YPd2Ge2 (P4/nmm) by r2SCAN meta-GGA -> yttrium 4d density of states at the Fermi energy per eV per yttrium atom 0.71, palladium 4d density of states at the Fermi energy per eV per palladium atom 0.30, germanium 4s density of states at the Fermi energy per eV per germanium atom 0.061, germanium 4p density of states at the Fermi energy per eV per germanium atom 0.41
AgCrZrS4 (Cm) by r2SCAN meta-GGA -> electron effective mass along b 0.31 mₑ, effective electron mass at 13° to the a* axis 3.0 mₑ, electron effective mass me* at 13° from c 7.4 mₑ
YMnC2 (P63/mmc) by r2SCAN meta-GGA -> CIELAB lightness L* 63, color coordinate a* 2, CIELAB b* (+ yellow, − blue) -5, CIELAB chroma C* 5
Ti2P (P-62m) by r2SCAN meta-GGA -> ωp 2.23 eV, root mean square (RMS) electron velocity on the Fermi surface 1.81 ×10⁵ m/s, product of electrical resistivity ρ and carrier mean free path λ 20.9 ×10⁻¹⁶ Ω m², smallest intraband plasma frequency 1.94 eV, largest principal plasma frequency 2.37 eV, best-axis ρλ 19.9 ×10⁻¹⁶ Ω m²
WMoS4 (P-3m1) by HSE06 hybrid DFT -> calculated minimum direct band gap 1.88 eV, calculated energy gap including spin-orbit interaction 1.31 eV, calculated SOC-corrected minimum direct gap 1.66 eV [observed: WMoS4 (alloy, P63/mmc): smallest direct gap = 1.85 eV (photoluminescence), band gap = 1.4 eV (photoluminescence at ambient conditions)]
V2(PO4)3 (P21/c) by HSE06 hybrid DFT -> largest absolute integrated magnetization in any V atomic sphere 0.79 μ_B
Sr3Zn2Sb4 (C2/m) by r²SCAN+rVV10 -> CIELAB lightness L* 71, color coordinate a* -2, CIELAB b* (+ yellow, − blue) -3, CIELAB chroma C* 4
SrZn3Sn2 (C2/m) by r2SCAN meta-GGA -> strontium 4d density of states at the Fermi energy per eV per strontium atom 0.28, zinc 3d density of states at the Fermi energy per eV per zinc atom 0.006, tin 5s density of states at the Fermi energy per eV per tin atom 0.041, tin 5p density of states at the Fermi energy per eV per tin atom 0.30
Ca2Ag3Ge (Fmmm) by r2SCAN meta-GGA -> mean atoms-in-molecules (AIM) basin volume for Ca 14.5 Å^3, mean atoms-in-molecules (AIM) basin volume for Ag 26.8 Å^3, mean atoms-in-molecules (AIM) basin volume for Ge 28.0 Å^3
CaMg3Ga2 (C2/m) by r2SCAN meta-GGA -> spectral width of the indefinite-permittivity range 0.00 eV, average imaginary part of the interband relative permittivity (800–2500 nm) 35
MnFe2Br8 (C2/m) by r²SCAN+U+rVV10 -> electron effective mass 18.00 mₑ
Ba2Zr6O13 (C2/m) by r2SCAN meta-GGA -> mean atoms-in-molecules (AIM) basin volume for Ba 25.6 Å^3, mean atoms-in-molecules (AIM) basin volume for Zr 11.0 Å^3, mean atoms-in-molecules (AIM) basin volume for O 15.4 Å^3
Cr4Zr3NbF24 (Pm) by r²SCAN+U -> largest sphere-integrated spin magnetisation 3.15 μ_B
C16H18N2 (P-1) by r²SCAN+rVV10 shifted to the HSE06 gap -> calculated blueshift of the absorption onset from the bandgap 0.10 eV, energy at which direct absorption first reaches 10 per micrometre 2.80 eV, optical absorption coefficient for vertical transitions at a wavelength of 589 nm 0.00 per μm, ideal solar conversion efficiency of a 0.5 micron thick PV cell without phonon-assisted absorption 6.7 %
CrFeZn2 (P4mm) by r2SCAN meta-GGA -> density of states at the Fermi energy 0.38 per eV per atom
TiCo2Pd (P4/mmm) by r2SCAN meta-GGA -> incompressibility 178 GPa